Simulation summary

| Formula | Space group | expt. | Functional | Remark | Result |
|---|---|---|---|---|---|
| Co2As2O7 | P-31m | - | PBE+U | - | mass density 4.08 g/cm³ |
| PdTeI | P42/mmc | - | r2SCAN | - | computed E_gap 0.0 eV |
| Rb2Sr2Ir2O9 | P-6m2 | - | r2SCAN | - | ΔH_f -1.7 eV atom⁻¹ |
| TlCl | Pm-3m | - | HSEsol | - | total magnetic moment per atom 0.0 μ_B/atom |
| Li2YScO4 | P2/c | - | PBEsol | - | ΔH_f -3.0 eV atom⁻¹ |
| KV2O4 | P21/m | - | r2SCAN+U | - | mass density 3.58 g/cm³; E_compound − E_competing phases 28 meV per atom |
| MgGe3O6 | R-3 | - | r2SCAN | - | volume per atom 12 Å³/atom |
| NiTi3S6 | P-31c | - | r2SCAN | - | mass density 3.82 g/cm³; E_compound − E_competing phases -2 meV per atom; atomisation energy per atom 5.04 eV atom⁻¹; density of states at the Fermi energy 0.42 per eV per atom |
| UIr2Si2 | P4/nmm | ordered moment = 0.1 μB (CaBe2Ge2 type, for U, neutron diffraction) | PBE | - | maximum atomic magnetic moment μ_max 1.76 μ_B; spontaneous magnetization 0.00 T; magnitude of the spin polarisation P at the Fermi energy 0.0 %; lowest energy among non-FM spin configurations, referenced to FM -58 meV per magnetic atom |
| Al2ClF5 | Cmcm | - | r2SCAN+rVV10 | - | shear modulus G 22 GPa; modulus of elasticity 53 GPa |
| CuCN | P63mc | CuCN (phase not stated): density = 2920 kg/m³, or 2.92 g/cm³ (298 K) | r2SCAN | - | mass density 4.00 g/cm³; atomisation energy per atom 5.04 eV atom⁻¹ |
| LiNbWO6 | P-421m | - | r2SCAN | - | total magnetic moment per atom 0.0 μ_B/atom |
| Sr5Cu2F12 | P4/mmm | - | HSE06 | - | computed E_gap 3.6 eV |
| LiFeO2 | P4/mmm | - | r2SCAN+U | - | Debye velocity v_D 5.63 km/s; maximum speed of sound in any direction 10.79 km/s; speed of the slowest acoustic mode in its slowest direction 4.12 km/s; polycrystalline acoustic impedance 39.8 MRayl; minimum lattice thermal conductivity at 300 K (Cahill model) 1.70 W/mK |
| La3FeN4H | I4/mcm | - | r2SCAN | - | mass density 6.74 g/cm³; atomisation energy per atom 5.27 eV atom⁻¹ |
| Li5PO | P21/m | - | r2SCAN+rVV10 | - | computed E_gap 2.0 eV |
| K2FeAlO4 | Pc | - | r2SCAN+U | - | volume per atom 15 Å³/atom |
| tetragonal BiOI | P4/nmm | band gap = 1.8 eV (PbFCl type, approximate) | DD-r2SCANH with spin-orbit coupling | - | computed E_gap 2.2 eV |
| KC9 | R-3m | - | r2SCAN+rVV10 | - | volume per atom 12 Å³/atom |
| FeAl3O6 | Cm | - | r2SCAN+U | - | maximum atomic magnetic moment μ_max 3.98 μ_B; spontaneous magnetization 0.00 T; lowest energy among non-FM spin configurations, referenced to FM -9 meV per magnetic atom |
| Th2Ta5N9 | P4/mmm | - | r2SCAN | - | mass density 11.89 g/cm³; E_compound − E_competing phases 311 meV per atom; atomisation energy per atom 7.19 eV atom⁻¹; density of states at the Fermi energy 0.35 per eV per atom |
| Cu2Fe2SeS3 | C2 | - | r2SCAN+rVV10 | - | ΔH_f -0.5 eV atom⁻¹ |
| Ba4MnCrO4(CO3)2 | C2 | - | r2SCAN+U+rVV10 | the magnetic order is undecided | maximum atomic magnetic moment μ_max 4.16 μ_B; spontaneous magnetization 0.04 T; lowest energy among non-FM spin configurations, referenced to FM -6 meV per magnetic atom |
| SrHgGe | P63mc | - | PBE | - | volume per atom 28 Å³/atom |
| PbHf2O5 | C2/m | - | DD-RSH-CAM with spin-orbit coupling | - | computed E_gap 4.1 eV |
| Nd2Au3Sn6 | I4mm | - | r2SCAN | 4f moments left out | total magnetic moment per atom 0.0 μ_B/atom |
| RbSiF5 | Ima2 | - | PBE0 | - | ΔH_f -3.3 eV atom⁻¹ |
| TiS2 | Pnma | TiS2 (C2/m): volume = 39.12 Å³/atom (diffraction) | PBE | - | volume per atom 16 Å³/atom |
| Cs3TlAt2I2 | Fm-3m | - | HSEsol | - | ΔH_f -1.3 eV atom⁻¹ |
| CsCuHgSe2 | Cccm | - | r2SCAN+rVV10 | - | ΔH_f -0.6 eV atom⁻¹ |
| HfB | C2/m | - | PBE | - | shear modulus G 141.7 GPa; modulus of elasticity 338 GPa |
| EuNiO2 | P4/mmm | - | r2SCAN | - | shear modulus G 81 GPa; modulus of elasticity 207 GPa |